Relaxed structures from a DFT study of GaSb (F-43m) with Si on 3.12% of the Sb sites (5.5×10²⁰ cm⁻³); periodic array of neutral dopants, at the undoped r2SCAN+rVV10 lattice

They can include metastable forms, forms that only their symmetry keeps from distorting, and reference structures, such as a clean host or a free molecule. Many lattices were held, and may come from another functional.

A doped cell (32 Ga, 31 Sb and 1 Si atoms), relaxed in r2SCAN on the undoped crystal's lattice:
64
Lattice="12.2093 0 0 0 12.2093 0 0 0 12.2093" pbc="T T T"
Ga 3.054 3.036 0
Ga 0.002 6.118 0.001
Ga 9.175 9.157 0
Ga 6.092 12.207 0.001
Sb 1.511 1.492 1.495
Sb 7.633 1.52 1.524
Sb 4.577 4.576 1.524
Sb 10.689 4.577 1.524
Sb 7.633 7.634 1.523
Sb 1.547 7.66 1.496
Sb 4.549 10.663 1.495
Sb 10.719 10.7 1.495
Ga 0.009 3.038 3.041
Ga 3.048 6.115 3.042
Ga 0.003 9.155 3.039
Ga 6.095 9.164 3.041
Ga 3.055 12.208 3.039
Ga 9.173 12.2 3.041
Ga 6.105 3.049 3.052
Ga 9.16 6.105 3.051
Sb 4.578 1.52 4.58
Sb 10.689 1.521 4.581
Sb 1.53 4.575 4.581
Sb 7.633 4.578 4.58
Sb 4.577 7.633 4.58
Sb 10.69 7.632 4.58
Sb 1.528 10.682 4.579
Sb 7.636 10.681 4.581
Ga 3.048 3.035 6.122
Ga 9.161 3.05 6.108
Ga 0.01 6.115 6.118
Ga 6.105 6.105 6.108
Ga 3.054 9.156 6.12
Ga 9.175 9.162 6.121
Ga 0.003 12.208 6.121
Ga 6.095 12.201 6.119
Sb 7.634 1.521 7.636
Sb 4.577 4.577 7.636
Sb 10.69 4.576 7.636
Sb 7.633 7.632 7.636
Sb 1.548 1.489 7.668
Sb 1.511 7.661 7.664
Sb 4.55 10.699 7.664
Sb 10.72 10.663 7.667
Ga 0.003 3.035 9.159
Ga 6.095 3.038 9.165
Ga 3.054 6.118 9.159
Ga 9.173 6.115 9.166
Ga 6.093 9.156 9.159
Ga 9.175 12.207 9.159
Ga 0.133 9.282 9.287
Ga 2.931 12.076 9.288
Sb 4.549 1.493 10.666
Sb 10.721 1.489 10.703
Sb 1.528 4.577 10.684
Sb 7.636 4.574 10.685
Sb 4.55 7.66 10.702
Sb 10.718 7.662 10.666
Si 1.533 10.678 10.687
Sb 7.633 10.682 10.684
Ga 2.931 9.278 12.085
Ga 0.134 12.077 12.084
Ga 9.176 3.034 12.204
Ga 6.096 6.114 12.203
